- dolerophanite (Cu₂O(SO₄)): r2SCAN0 calculated band gap 4.8 eV
- rock salt AgBr, structure relaxed at the r²SCAN level: HSE06 with spin-orbit coupling calculated band gap 1.9 eV; vs experiment: band gap 2.7 eV (rock-salt)
- A15 Mo₃Ga: PBE+D3 volume 15 Å³/atom; vs experiment: volume 15.06 Å³/atom (65 K, diffraction)
- lacunar spinel GaV₄Se₈ [F4̄3m]: r2SCAN+D3 spin moment of V 1.27 μB
- tetragonal BiOI [P4/nmm], on the r2SCAN+rVV10 structure: G0W0 from r2SCAN calculated band gap 2.8 eV; vs experiment: band gap 1.77 eV
- inyoite (CaB₃O₃(OH)₅·4H₂O): PBE0 calculated least direct gap 7.59 eV
- C15 HfCo₂: revPBE+D3 spin moment of Hf 0.10 μB, spin moment of Co 0.60 μB
- orthorhombic LuFeO₃ [Pnma]: BEEF-vdW lattice constant a 5.620 Å, lattice constant b 7.690 Å, lattice constant c 5.253 Å; vs experiment: a = 5.547, b = 7.565, c = 5.213 Å (diffraction, on the paper's own axes)
- braunite Mn₇SiO₁₂: BLYP isotropic shear modulus 64.6 GPa, isotropic Young's modulus 170 GPa, isotropic Poisson's ratio 0.320, elastic constant C11 232 GPa, elastic constant C12 114 GPa, elastic constant C13 116 GPa
- columbite CaNb₂O₆: DFT-LDA (remark: of the electrons alone, at long wavelengths) refractive index 2.20, birefringence 0.123; vs experiment: refractive index 2.1 (along b, immersion in S-Se melts)
- thenardite (Na₂SO₄): PBE0 calculated band gap 7.8 eV
- Be₄B [P4/nmm]: revTPSS elastic constant C33 308 GPa, elastic constant C44 175 GPa, elastic constant C66 108 GPa
- monoclinic CuF₂: vdW-DF3-opt2 calculated band gap 0.5 eV
- RbFeMo₂O₈ [P3̄m1]: BEEF-vdW energy of formation -1.9 eV/atom
- ureyite (NaCrSi₂O₆): PBE+D3 isotropic shear modulus 72.4 GPa, isotropic Young's modulus 181 GPa, isotropic Poisson's ratio 0.251, elastic constant C11 221 GPa, elastic constant C12 88.4 GPa, elastic constant C13 58.0 GPa
- MnGeO₃ [Pbca]: rVV10 (remark: in its own antiferromagnetic order) net moment 0.0 μB/atom
- TlCl [Pm3̄m], geometry from r2SCAN plus rVV10 nonlocal correlation: HLE17 calculated least direct gap 3.10 eV; vs experiment: smallest direct gap 3.42 eV
- jalpaite Ag₃CuS₂, structure relaxed at the r²SCAN level: evGW0 calculated band gap 1.0 eV; vs experiment: band gap 1.05 eV (tetragonal, 298 K, direct, approximate value)
- Magnéli phase Ti₄O₇: DFT (PBEsol) lattice constant b 6.862 Å, cell angle α 64.11 degrees
- C14 TiCr2 [P63/mmc]: DFT (PBEsol) lattice constant a 4.826 Å, lattice constant c 7.729 Å; vs experiment: a = 4.932, c = 7.961 Å (MgZn2 type (C14), high-temperature phase)
- wolframite-type MnMoO₄: B3LYP (remark: in its own antiferromagnetic order) net moment 0.0 μB/atom
- hcp Er: DFT (PBE) volume 31 Å³/atom; vs experiment: volume 30.64 Å³/atom (diffraction)
- C15 HfV₂: RPBE spin moment of V 0.30 μB
- CeIn3 [Pm-3m]: DFT (r2SCAN) volume 26 Å³/atom; vs experiment: volume 25.80 Å³/atom (diffraction)